PBEsol+DMFT predicts that trigonal AlInRh2 (P-3m1, no. 164) has a largest lasting moment of a d shell in the paramagnet of 0.105 μB, a largest instantaneous moment of a d shell of 1.135 μB and a mass enhancement of the quasiparticles of 1.110. LDA gives tetragonal Cu2MgNZn (P4/mmm, no. 123) (remark: doubtful: it includes the strain energy of another functional's geometry) a formation energy of 0.25 eV per atom. SevenNet-l3i5 (machine-learned potential) gives CrZn (P4/mmm) (remark: not the ground state) a volume of 12.6 Å³ per atom. HISS gives triclinic C8H9NOS (P-1, no. 2) (at 3 GPa) a theoretical smallest direct gap of 4.855 eV and a hole mass (harmonic mean over directions) of 1.839 m_e. r2SCAN predicts that trigonal NbV5 (P-3m1, no. 164) (+2% uniaxial strain along [0001]) has a theoretical band gap of 0.00 eV. PBEsol gives monoclinic AlGaK2Se4 (C2, no. 5) (C2 order with 33% unlike pairs) a formation energy of -1.00 eV per atom. EAM (force field) predicts that cubic CuPt7 (Fm-3m, no. 225) (at 2.5 GPa) has a volume of 14.4 Å³ per atom. In the lab, CuPt7 (Fm-3m) at ambient pressure shows a volume of 14.77 Å³/atom (diffraction). r²SCAN+rVV10 gives HfFe4Zr (F-43m) (-2% uniaxial strain along [001]) a density of states within about 0.2 eV of the Fermi level of 0.532 states/eV per atom, a spin polarisation near the Fermi level of 3.31 %, a largest spin moment on one atom of 2.433 μB, an orbital moment of the most magnetic element of 0.047 μB, an energy relative to the unstrained cell of 3.731 meV/atom and a uniaxial stress, positive in tension of -4.035 GPa.